Simulation summary

With PBEsol, we obtain for M'-YTaO<sub>4</sub> (P2/c, #13) a V/N of 12 Å³/atom. In experiments on it, the volume is 12.22 Å³/atom (diffraction).
With PBE+D3, we obtain for inyoite (CaB<sub>3</sub>O<sub>3</sub>(OH)<sub>5</sub>·4H<sub>2</sub>O) a c<sub>33</sub> of 59.8 GPa, a c<sub>44</sub> of 21.9 GPa and a c<sub>66</sub> of 17.6 GPa.
Calculations on siderite (FeCO3) (R-3c) with B3LYP yield a static dielectric constant κ of 8. In the lab, FeCO3 (R-3c) shows a static permittivity of 7 (siderite, mineral, radio to microwave frequency).
Calculations on zinc-blende InAs (F-43m) with rev-vdW-DF2 yield a V/N of 29 Å³/atom. Experiment gives InAs (F-43m) a volume of 27.79 Å³/atom (diffraction).